Simulation summary

We ran r²SCAN with HSE06 band edges on Pt_Na in PtNa₂Se₂ in Cmc2₁ (site 4a at 0 0.06 0) and found that its zero-phonon line for electron capture in charge state +1 is 1.23 eV and its E_rel (e⁻ capture at q = +1) is 0.77 eV.
When the (100) surface of Al₂Sr₃Ge₄ in C2/m (terminated by Sr over SrGe) is calculated with r2SCAN, the work function Φ is 2.91 eV.
We ran r2SCAN on the (001) surface of Zn₃AuSr in I4mm (terminated by Zn over 2 Zn and, on the other side, terminated by Sr over Au) and found that its mean surface energy γ is 0.97 J m⁻² and its mean direction-averaged surface stress (tensile positive) is 0.5 N/m.
In the lab, TaS2 (P63/mmc) shows a work function of 5.6 eV. We ran r²SCAN+rVV10 on the (0001) surface of 6R-TaS₂ (terminated by S over Ta, S, S, Ta and S) and found that its work function Φ is 5.20 eV.
When Al_Si in Ga₂ZnSiAs₄ in I4̄2m (in the growth that favours it most) is calculated with r²SCAN with HSE06 band edges, the formation energy at the VBM for charge state 0 is 0.59 eV and the formation energy at the VBM for charge state -1 is 0.61 eV.
We ran r2SCAN on the (010) surface of monoclinic Cu₂GeS₃ (terminated by half a layer of Cu₂S₂ over CuGeS₂, from the bulk band edges) and found that its CBM depth below vacuum is 4.71 eV.
When Cl_O in X2-Y₂SiO₅ (site 8f at 0.09 0.5 0.14) is calculated with r²SCAN with HSE06 band edges, the emission FWHM at 300 K for hole capture in charge state -1 is 0.80 eV.
When the (101) surface of TiZr₂Mg in P4/mmm (terminated by Zr over Mg and, on the other side, terminated by Ti over Zr) is calculated with r2SCAN, the mean surface energy γ is 1.66 J m⁻² and the mean direction-averaged surface stress (tensile positive) is 1.6 N/m.
When migration of the Br interstitial in wurtzite ZnO (charge state -1) is calculated with HSE06 (remark: this method missed its lab check), the energy barrier for migration in three dimensions is 0.93 eV.
We ran r2SCAN on Vac_B⁰ in Ir₄YB₄ in P4₂/n (B-rich) and found that its formation energy E_f is 1.35 eV.
We ran r²SCAN with HSE06 band edges on Ni_V in V₂Bi₄O₁₁ in P1̄ and found that its triple acceptor level (2-/3-) above Ev is 1.85 eV and its triple acceptor level (2-/3-) below Ec is 1.45 eV.
When Cr on Ti's site in Ba2Ti4O9F2 in C2/m (site 4i at 0.17 0 0.23) is calculated with r²SCAN with HSE06 band edges (remark: further charges may be stable), the FWHM at 300 K of the luminescence from electron capture by a centre of charge +1 is 0.68 eV.
We ran r²SCAN+U on a disordered solid solution of NiₓMg₁₋ₓWO₄ (x = 0.5) in P2/c and found that its average magnitude of the local Ni spin moment (atomic spheres) is 1.71 μB.
We ran DD-RSH-CAM on S vacancy in ZrOS in P213 (remark: further charges may be stable) and found that its double donor level (2+/+) above Ev is 2.36 eV, its double donor level (2+/+) below Ec is 1.48 eV, its donor level (+/0) above Ev is 2.77 eV and its donor level (+/0) below Ec is 1.07 eV.
When Ag on Cd's site in CsCdBr3 in P63/mmc is calculated with r²SCAN+rVV10 with HSE06 band edges, the donor level (+/0) above Ev is 0.58 eV, the donor level (+/0) below Ec is 3.54 eV, the acceptor level (0/-) above Ev is 1.36 eV and the acceptor level (0/-) below Ec is 2.76 eV.
When the (110) surface of Re₂NiO₈ in C2/m (terminated by half a layer of O over half a layer of O and Re, from the bulk band edges) is calculated with r²SCAN+U+rVV10, the valence band maximum below the vacuum level is 9.08 eV.